Calculated properties

Within optB86b-vdW, Tl2Te [C2/c] is found to have an E_form of -0.28 eV atom⁻¹. As measured, Tl2Te (C2/c) has a formation enthalpy of -19.2 kcal/mol (298 K).

Within PBE, tetragonal perovskite PbTiO3 is found to have a volume per atom of 14.1 Å³/atom. As measured, it has a volume of 12.62 Å³/atom (298 K, diffraction).

chalcopyrite ZnSiP2 [I-42d] was studied in revPBE, where its C33 equals 128 GPa, its C44 equals 68.0 GPa and its C66 equals 65.5 GPa.

LuSi [Cmcm] was studied in PBE+D3, where its E_form equals -0.87 eV atom⁻¹.

Within vdW-DF2, CsCl-type ScPt is found to have a volume per atom of 19.3 Å³/atom. Measurements on it find a volume of 17.48 Å³/atom (diffraction).

Within r2SCAN, MgGa2S4 [C2/c] is found to have a cohesive energy of 3.83 eV atom⁻¹.

Within PBE, bütschliite K2Ca(CO3)2 is found to have a volume per atom of 14.4 Å³/atom. Experiment gives it a volume of 13.80 Å³/atom (diffraction).

Within r2SCAN, Li2ZnSnSe4 [Pc] is found to have an E_form of -0.95 eV atom⁻¹.

Within HSE06+D3, brucite (Mg(OH)2) is found to have a B0 of 61 GPa. As measured, it has a bulk modulus of 39.6 GPa (brucite).

paraelectric CsH2PO4 was studied in RPBE, where its volume per atom equals 16.8 Å³/atom. Measurements on it find a volume of 14.67 Å³/atom (diffraction).

Within LDA, Yb2Ti2O7 [Fd-3m] is found to have a B0 of 205 GPa. Measurements on it find a bulk modulus of 219 GPa (high-pressure X-ray diffraction).

Within r2SCAN0, Be4B [P4/nmm] is found to have a B0 of 142 GPa. Experiment gives it a bulk modulus of 123 GPa (298 K, adiabatic).

Within HSE06, Bi2ZnB2O7 [Pba2] (structure from r2SCAN relaxation) is found to have a computed band gap of 3.73 eV. Measurements on Bi2ZnB2O7 (phase not stated) find a band gap of 3.03 eV.

H3PO4 [P2_1/c] was studied in MS2, where its E_form equals -1.52 eV atom⁻¹. Measurements on it find a formation enthalpy of -1281 kJ/mol, or -1.66 eV/atom (298 K).

Within r2SCAN+D3, Sr2CuO2Cl2 [I4/mmm] is found to have an a-axis length of 3.947 Å and a unit-cell edge length c of 15.569 Å. In experiments on Sr2CuO2Cl2 (I4/mmm), a = 3.97 Å.

galena (PbS) [Fm-3m] was studied in vdW-DF3-opt2, where its B0 equals 58 GPa. When it is measured, the bulk modulus is 52.9 GPa.